compound	space group	system	method	mean atomic volume [Å3/atom]	experiment
CoNi	Pmma	at 5 GPa	GGA-PBEsol	10.2	-
Ca3MgC6	Pm	-	GGA-PBEsol	15.4	-
C6Al2Cl10N2S4	P-1	at 3 GPa	r²SCAN+D3(BJ)	18.8	C6Al2Cl10N2S4 (P-1) at ambient pressure: volume 22.63 Å³/atom (293 K, diffraction)
Hg4Zn2S3Te3	P3m1	at 1.5 GPa	SOGGA	26.6	-
Co1 Ir1 Nb2 Ni8	P-4m2, no. 115	-0.8% [100] uniaxial strain	GGA-PBEsol	11.7	-
B2 C8 Hg1 N8	P-3m1, no. 164	pressure: 1.5 GPa	PET-MAD-S 1.6+D3(BJ) (machine-learned potential)	15.5	-
Cl5 Cs2 In1	P4/mmm, no. 123	-	r²SCAN+SOC	36.1	-
Al6 Mn1	Cmcm, no. 63	-2.25% [001] uniaxial strain	TM	14.6	-